Computed values

crystal & space group & case & functional & remark & calculated bandgap [eV] & experimental value \\
\hline
SiO$_{2}$ & Cc, No. 9 & - & RPBE & - & 6.37 & SiO2 (phase not stated): band gap = 9.0 eV (indirect) \\
HfTaO$_{4}$ & P4/mmm, No. 123 & - & LDA & - & 0.00 & - \\
Rb$_{2}$S & - & film with its surfaces parallel to the (111) planes, about 9 Å thick, with Na for the outermost Rb & r²SCAN & - & 2.09 & - \\
altaite (PbTe) & - & (001) slab, 12.9 Å film & TPSS & doubtful: the k-points may have missed a band edge, or a crossing of bands & 1.22 & bulk PbTe (rock salt, Fm-3m): band gap = 0.19 eV (4 K, earlier experiment) \\
In$_{2}$PAs & Pmn2$_{1}$, No. 31 & - & SCAN & - & 0.39 & - \\
TaNbC$_{2}$(110) surface & P4/mmm, No. 123 & 8.9 Å film & RPBE & - & 0.00 & - \\
MgZnI$_{4}$ & P2/m, No. 10 & 2D sheet, 1 layer & LDA & - & 1.93 & - \\
ScAlTaNbO$_{8}$ & Cm, No. 8 & - & HSE06 & - & 4.92 & - \\
LuB$_{6}$ & Pm$\bar{3}$m, No. 221 & - & PBEsol & - & 0.00 & - \\
KRbAl$_{2}$Ge$_{2}$O$_{8}$ & P3, No. 143 & - & rSCAN & - & 4.32 & - \\
Hf$_{3}$ZrSe$_{8}$ & P2/m, No. 10 & - & HSE06@PBE & - & 0.92 & - \\
GeSi$_{3}$H & - & 2D sheet, with Br for the outermost H & PBE & - & 0.48 & - \\